First-principles data

| compound | symmetry | system | measured | functional | remark | result |
|---|---|---|---|---|---|---|
| As3 Nb2 P1 | C2/m, #12 | - | - | PBE | - | unit-cell parameter a 9.291 Å; b 3.372 Å; lattice constant c 13.79 Å; crystal density 6.845 g/cm3; mean nearest-neighbour distance 2.591 Å; conventional unit cell angle β 97.36 degrees |
| O9 Pb3 Ti2 Zr1 | P4mm, #99 | substitutional gallium on the lead site (site 1 of 3), sublattice concentration 1/6 | - | PBEsol | - | unit-cell parameter a 3.920 Å; lattice constant c 12.89 Å; doped-site bond distance d_avg, averaged over the 4 nearest neighbours 2.100 Å; relative change in volume per atom 0.670 % |
| C1 Cs1 N1 S1 | Pnma, #62 | - | volume 26.31 Å³/atom (diffraction) | PBE | - | atomic volume 28.6 Å³ per atom |
| C1 Ge7 | P-3m1, #164 | neutral germanium self-interstitial, supercell of 48 atoms, under germanium-rich conditions | - | PBEsol | - | formation energy E_f -0.70 eV |
| CuAu-ordered Ga2PAs | - | - | Ga2PAs (alloy, F-43m): band gap 2.0 eV (300 K) | PBE+D4 | - | calculated band gap 1.11 eV |
| rutile MgF2(001) surface | P4_2/mnm, #136 | 10.8 Å slab | bulk MgF2 (P42/mnm): optical gap 11.8 eV (single crystal) | PBE0@PBE | - | calculated band gap 8.95 eV |
| B1 Ge2 V1 | P3m1, #156 | - | - | PET-MAD-S 1.6 (machine-learned potential) | - | bulk modulus K 79 GPa |
| Sc4PdPtCd2Zn4 | Cm | - | - | PBE | - | calculated band gap 0.00 eV |
| C1 Si4 | R3m, #160 | - | - | r²SCAN | - | DOS near EF (about ±0.2 eV) 0.087 states/eV per atom |
| B2 N1 P1 | P3m1, #156 | neutral vacancy on the phosphorus sublattice, 36-atom supercell | - | r²SCAN | - | total spin moment per cell 0.999 Bohr magnetons |
| As1 K4 P1 Zn1 | R3m, #160 | - | - | r²SCAN | - | me* 0.28 m₀ |
| Ge1 Ni2 Si1(110) surface | Pmc2_1, #26 | 8.7 Å slab | - | PBE | - | DOS near EF (about ±0.2 eV) 0.373 states/eV per atom |
| As1 O8 P1 Sc2 | I-4m2, #119 | - | - | optB88-vdW | - | directional harmonic mean hole mass ⟨1/mh*⟩⁻¹ 2.774 m₀; Hill shear modulus 72.52 GPa; VRH Young's modulus 188.6 GPa; highest zone-center phonon frequency of the computed cell 998.5 cm-1; alloy formation enthalpy from the I41/amd parent compounds ScPO4 and ScAsO4 8.356 meV per atom; Poisson's ratio from the Hill-averaged bulk and shear moduli 0.300 |
| Se4 Sn1 Ti1 | P2/m, #10 | - | - | r²SCAN | doubtful: it includes the strain energy of another functional's geometry | E_form -0.78 eV/atom |
| C2 Si1 Zr1 | R3m, #160 | - | - | PET-OMAD-S (machine-learned potential) | doubtful: the cell is unstable against strain in DFT | Hill shear modulus 54.58 GPa; VRH Young's modulus 147.0 GPa; second-order elastic constant C11 271.7 GPa; second-order elastic constant C12 86.58 GPa; second-order elastic constant C13 102.2 GPa; second-order elastic constant C33 322.1 GPa |
| Au1 Sb2 Sn2(100) surface | Aea2, #41 | 9.9 Å slab | - | PBE | doubtful: it includes the strain energy of another functional's geometry | surface energy σ 0.27 J/m² |